PBE0 run on sodium metaborate in R-3c finished: calculated band gap = 6.67 eV
LAK run on β-BiKSe2 finished: formation energy = -0.86 eV/atom
PBE run on Pr3Ga3Ge2O10S3 in P-62c finished: volume = 16.1 Å³/atom
r²SCAN+rVV10 run on Li2MoO4 in R-3 finished: volume = 13.2 Å³/atom; vs lab value: volume = 13.49 Å³/atom (150 K, diffraction)
HSE06+D3 run on zinc-blende ZnS in F-43m (remark: without LO-TO splitting) finished: highest zone-center phonon frequency = 289 cm-1; vs lab value: highest zone-centre phonon = 276.9 cm⁻¹ (inelastic neutron scattering at room temperature)
PBE run on YCu2 in Imma finished: bulk modulus = 81 GPa
RPBE run on ZrI3 in Pmmn (remark: it relaxed far from the starting structure) finished: volume = 61.1 Å³/atom; vs lab value: ZrI3 (P63/mcm): volume = 37.78 Å³/atom (diffraction)
BEEF-vdW run on wurtzite-derived beryllium silicon nitride finished: volume = 8.5 Å³/atom; vs lab value: volume = 8.36 Å³/atom (diffraction)
PBEsol-1/2 run on ZnErCsTe3 in Cmcm, geometry from r2SCAN plus rVV10 nonlocal correlation (remark: 4f levels left out) finished: calculated band gap = 2.52 eV; vs lab value: band gap = 2.12 eV (approximate value)
HSE06+D3 run on calcium tungstate in I4_1/a finished: electronic permittivity = 3.48; vs lab value: electronic permittivity = 3.75 (scheelite, along c)
OFR2 run on CsCl-type CdTm finished: longitudinal speed of sound = 3.40 km/s, transverse speed of sound = 1.82 km/s, Debye temperature = 205 K
r2SCAN run on terbium tetraboride in P4/mbm finished: elastic constant C44 = 117 GPa, elastic constant C66 = 141 GPa
r²SCAN+rVV10 run on ZnBa2Si2O7 in C2/c finished: formation energy = -3.05 eV/atom
HSE06 run on α-Li2IrO3 in C2/m finished: net magnetic moment = 0.17 μB/atom
RPBE run on geikielite (magnesium titanate) finished: calculated band gap = 3.57 eV; vs lab value: band gap = 3.7 eV (298 K)
optB86b-vdW run on GaNb4S8 in F-43m finished: formation energy = -1.11 eV/atom